| compound | space group | case | measured | functional | remark | result |
|---|---|---|---|---|---|---|
| Ag4Sn3Se8 | R-3m | neutral Ag-on-Sn antisite, 30-atom cell | - | r2SCAN meta-GGA | - | density of states within about 0.4 eV of the Fermi energy 0.319 states/eV per atom |
| Hf2Ta3Nb3C8 | C2/m | manganese-for-hafnium substitution, 1 in 4 | - | r²SCAN+rVV10 | doubtful: it includes the strain energy of another functional's geometry | energy of substitution 3.39 eV |
| CaYS2 | R-3m | tantalum-for-calcium substitution, 1 in 7 | - | PET-OMat-S (machine-learned potential) | - | energy of substitution 4.20 eV |
| HRhS2 | - | nanosheet | - | vdW-DF3-opt2 | - | E_vac − E_CBM 5.04 eV |
| Zn5SSe2Te2 | Cm | - | - | r²SCAN+D3(BJ)-ATM+SOC | doubtful: it includes the strain energy of another functional's geometry | formation enthalpy -0.72 eV atom⁻¹ |
| Sb12P2Se14Te7 | R3 | far pair | - | HSE06+D3(BJ) | - | calculated largest energy gap near the Fermi level 0.638 eV; calculated energy gap between occupied and unoccupied states 0.638 eV |
| ScHfAu4 | C2/m | - | - | PET-OMat-S (machine-learned potential) | - | lowest ω_opt(Γ) (< 0 if imaginary) 72.40 cm⁻¹ |
| In2GaAl3Sb6 | P-4m2 | neutral antimony vacancy (site 3 of 3), 24-atom cell, from the pure elements | - | r2SCAN meta-GGA | - | energy of formation 3.22 eV |
| PdAl2 | Fm-3m | Co substituting for Pd, 1 in 8 | - | TM | - | density of states within about 0.4 eV of the Fermi energy 0.430 states/eV per atom |
| CaNiGa4 | Pmma | - | - | PET-OMat-S (machine-learned potential) | - | VRH shear modulus G 33.47 GPa; Hill-averaged Young's modulus 85.02 GPa; Poisson's ratio (Voigt–Reuss–Hill average) 0.270; v_L (polycrystal) 4.269 km/s; S-wave velocity of the polycrystalline material 2.396 km/s; Θ_D (elastic) 303.3 K |
| AgAl3(110) surface | P4/nmm | 8.1 Å film | - | HSE06 hybrid DFT | - | density of states within about 0.2 eV of the Fermi energy 0.376 states/eV per atom |
| ScGe2(100) surface | Cmcm | 7.7 Å film | bulk ScGe2 (Cmcm): band gap 0 eV (a metal, no gap) | HISS | - | calculated energy band gap 0.00 eV |